Computed values

| Compound | Space group | Theory | Mean atomic volume [A^3/atom] | experiment |
|---|---|---|---|---|
| KRb5Au2Br4 | C2/m | PBEsol | 40 | - |
| TiSn₂TaSe₆S₂ | Pm | rev-vdW-DF2 | 24 | - |
| Nb₂CoPtGe₂ | Pmc2₁ | r²SCAN | 15 | - |
| MgCo₂P₂ | Fmmm | LDA | 12 | - |
| In₃Al₂GaN₅As | Cm | r²SCAN | 15 | - |
| BaHSeI | Cmc21 | PET-OMat-S (machine-learned potential) | 37 | - |
| TiMo₂Si₃Ge₃ | C2 | PET-OMat-S (machine-learned potential) | 15 | - |
| lithium orthoantimonate | P2/c | r²SCAN | 9 | volume 9.49 Å³/atom (293 K, diffraction) |